Computed values

When boron nitride (F-43m) (+2.25% shear strain between [110] and [001]) is calculated with DFT-r2SCAN, the computed minimum vertical band gap is 9.117 eV. In the lab, BN (hexagonal (h-BN), P63/mmc) shows a smallest direct gap of 6.4 eV (film, 300 K, photocurrent spectroscopy). When TiNi₂Al (Fm-3m) is calculated with PBEsol+DMFT, the largest persistent d-electron local moment in the paramagnet is 0.115 μ_B, the largest instantaneous d-shell magnetic moment is 1.605 μ_B and the m*/m_band is 1.288. We ran DFT-r2SCAN on LaFeGa5 (P4/mmm) (on the lattice of ScFeGa5) and found that its avg. NN distance rNN is 2.535 Å and its average nearest-neighbor distance at the 12-coordinate La site is 2.916 Å. When Hf₂CSb (R-3m) is calculated with WC, the density of states within about 0.2 eV of the Fermi energy is 0.514 states/eV per atom and the average Fermi velocity is 5.288 10⁵ m/s. We ran DFT-HSE06 on Al₅InAs₆ (P-31m) (-2% uniaxial strain along [1-100]) and found that its atomic volume is 18.8 Å^3/atom. We ran PET-OMAD-S+D3(BJ) (machine-learned potential) on Al4TeSeS2 (R3m) (at 4 GPa) (remark: without LO-TO splitting) and found that its top zone-centre optical mode is 488 cm-1. When brookite TiO2 (Pbca) (+1.6% uniaxial strain along [001], other dimensions held) is calculated with DFT-HSE06, the computed minimum vertical band gap is 3.905 eV. In the lab, unstrained TiO2 (brookite, Pbca) shows a band gap of 3.2 eV (direct). When K2Mg2Si2O7 (P-31m) is calculated with B1WC, the atomic volume is 11.2 Å^3/atom. We ran MACE-MPA-0 (machine-learned potential) on ordered ScAgAl₀.₇₅Ga₀.₂₅ (Imm2) and found that its atomic volume is 19.1 Å^3/atom. When CuAgMnSbS₄ (I-4) is calculated with r²SCAN+rVV10 (remark: doubtful: it includes the strain energy of another functional's geometry), the enthalpy of formation is -0.44 eV/atom. When VPt (Cmmm) is calculated with DFT-HSE06, the atomic volume is 14.0 Å^3/atom. As measured, VPt (P4/mmm) has a volume of 14.08 Å³/atom (diffraction). When La₂PdZnAs₂O₂ (P-4m2) (-0.8% uniaxial strain along [100]) is calculated with DFT-PBEsol, the atomic volume is 18.1 Å^3/atom. We ran DFT-HSE06 on Au₂TiAl (Fm-3m) and found that its atomic volume is 16.4 Å^3/atom. We ran LAK on InB3N3P (R3m) (remark: doubtful: it includes the strain energy of another functional's geometry) and found that its enthalpy of formation is -0.16 eV/atom. When Ti₂AgCuAl₂ (P-6m2) is calculated with DFT-r2SCAN, the ρ0 × λ (∥ c) is 4.936 10⁻¹⁶ Ω m². When Ba₃Al₂Zn (P4/mmm) is calculated with DFT-r2SCAN, the enthalpy of formation is -0.09 eV/atom.